Computed values

Crystal & Symmetry & System & Theory & Remark & Result & lab value \\
\hline
Ag$_{3}$La$_{5}$ & P4/mmm, No. 123 & yttrium incorporated on the lanthanum sublattice (Y$_{\mathrm{La}}$) (next to 8 Ag and 6 La), substitution level 1/20 & PBEsol & - & mean density of states in a window of roughly ±0.4 eV centred on E$_{F}$ 1.154 states/eV per atom & - \\
Cu$_{3}$CaS$_{3}$ & R$\bar{3}$, No. 148 & - & r2SCAN & - & cell length a 6.606 Å; c-axis length 19.87 Å & - \\
Au$_{2}$CoMg$_{3}$ & P4/mmm, No. 123 & - & r2SCAN & doubtful: the cells may be in different spin or electronic states, so their differences needn't come from the stated change & atomic volume 16 Å³/atom & - \\
zincblende CuCl & F$\bar{4}$3m, No. 216 & - & SevenNet-0 (machine-learned potential) & - & atomic volume 20 Å³/atom & volume = 19.90 Å³/atom (diffraction) \\
RbCo2Se2 & I4/mmm & (101) surface, 11.0 Å film & PBEsol & - & mean density of states in a window of roughly ±0.2 eV centred on E$_{F}$ 0.848 states/eV per atom; spin polarization around the Fermi energy 33.71 %; largest on-site spin moment 0.791 μ_B & - \\
SnZnBa$_{2}$ & P2$_{1}$/m, No. 11 & (010) surface, film 7.2 angstroms in thickness & r2SCAN & doubtful: the gap is so narrow that the bands may be crossed or inverted & calculated direct band gap 0.058 eV & - \\
Ni$_{3}$CaSr$_{5}$Si$_{9}$ & Amm2, No. 38 & - & r2SCAN & - & theoretical density 3.886 g/cm³; average nearest-neighbor distance ⟨d$_{NN}$⟩ 2.640 Å; cell length a 3.813 Å; unit-cell parameter b 18.77 Å; c-axis length 10.83 Å; mean nearest-neighbour (NN) distance of calcium for a coordination number of 9 3.128 Å & - \\
In6P2As3Sb & P1 & - & PBEsol & - & calculated HOMO-LUMO energy gap ΔE$_{HL}$ 0.000 eV & - \\